When Mn substituting for Ti in ZrTiTa2Si8 (Pmm2) (1 in 4) is calculated with r2SCAN meta-GGA, the lattice constant a is 3.568 Å, the lattice constant b is 3.595 Å, the lattice constant c is 14.11 Å, the mean distance from the doped site to its 10 nearest neighbours is 2.628 Å and the change in volume per atom is -0.256 %. When the point defect P<sub>S</sub> (site 4 of 4) in a sheet of Hf<sub>3</sub>TiS<sub>4</sub>Se<sub>4</sub> (substitution level 1/12) is calculated with r2SCAN meta-GGA, the lattice constant a is 3.656 Å, the lattice constant b is 12.61 Å, the height between the outermost atoms is 3.212 Å, the mean distance from the doped site to its 3 nearest neighbours is 2.524 Å and the change in area per atom is -0.730 %. We ran r2SCAN meta-GGA on the point defect Mn<sub>Ni</sub> in V<sub>7</sub>Ni (I4/mmm, tetragonal) (substitution level 1/4) and found that its lattice constant a is 4.165 Å, its lattice constant c is 11.81 Å, its mean distance from the doped site to its 8 nearest neighbours is 2.509 Å and its change in volume per atom is -0.106 %. When Nb<sub>6</sub>VPt (I4/mmm, tetragonal) is calculated with r2SCAN meta-GGA, the lattice constant a is 4.596 Å and the lattice constant c is 12.92 Å. We ran r2SCAN meta-GGA on Ni substituting for V in VCo3 (Pm-3m) (1 in 8) (remark: doubtful) and found that its lattice constant a is 3.514 Å, its mean distance from the doped site to its 12 nearest neighbours is 2.454 Å and its change in volume per atom is 3.364 %. When the point defect Pt<sub>Cu</sub> (site 1 of 2) in BeCu<sub>2</sub>SnSe<sub>4</sub> (I-4, tetragonal) (substitution level 1/8) is calculated with r2SCAN meta-GGA, the lattice constant a is 5.643 Å, the lattice constant c is 10.90 Å, the mean distance from the doped site to its 4 nearest neighbours is 2.482 Å and the change in volume per atom is 0.562 %. When the point defect Te<sub>P</sub> in RaCd<sub>2</sub>P<sub>2</sub> (P-3m1, trigonal) (substitution level 1/12) is calculated with r2SCAN meta-GGA, the lattice constant a is 4.521 Å, the lattice constant c is 7.822 Å, the mean distance from the doped site to its 4 nearest neighbours is 3.019 Å and the change in volume per atom is 3.325 %. We ran r2SCAN+rVV10 on MgTeMoO<sub>6</sub> (P2<sub>1</sub>2<sub>1</sub>2, orthorhombic) and found that its lattice constant a is 5.018 Å, its lattice constant b is 5.248 Å, its lattice constant c is 8.791 Å, its density is 4.933 g/cm³, its mean distance to the nearest neighbour is 1.844 Å and its mean distance from Mg to its 6 nearest neighbours is 2.116 Å. In the lab, MgTeMoO6 (P21212) shows a = 5.038, b = 5.269, c = 8.899 Å (on the paper's own axes). When vanadium incorporated on the titanium sublattice in C54 TiSi<sub>2</sub> (Fddd, orthorhombic) (substitution level 1/12) is calculated with r2SCAN meta-GGA, the lattice constant a is 4.760 Å, the lattice constant b is 8.194 Å, the lattice constant c is 8.506 Å, the mean distance from the doped site to its 10 nearest neighbours is 2.633 Å and the change in volume per atom is -0.939 %. We ran r2SCAN meta-GGA on Ni6Cu7Al (Amm2) and found that its lattice constant a is 4.112 Å, its lattice constant b is 2.546 Å and its lattice constant c is 29.76 Å. We ran r2SCAN+D3(BJ) on the point defect As<sub>Si</sub> in SiCl<sub>2</sub> (Pnma, orthorhombic) (substitution level 1/8) and found that its lattice constant a is 6.326 Å, its lattice constant b is 4.159 Å, its lattice constant c is 12.68 Å, its mean distance from the doped site to its 2 nearest neighbours is 2.156 Å and its change in volume per atom is 1.093 %. We ran r2SCAN meta-GGA on the point defect Cd<sub>Nb</sub> in L21 NbCo<sub>2</sub>Al (substitution level 1/8) and found that its lattice constant a is 5.930 Å, its mean distance from the doped site to its 8 nearest neighbours is 2.649 Å and its change in volume per atom is -0.017 %.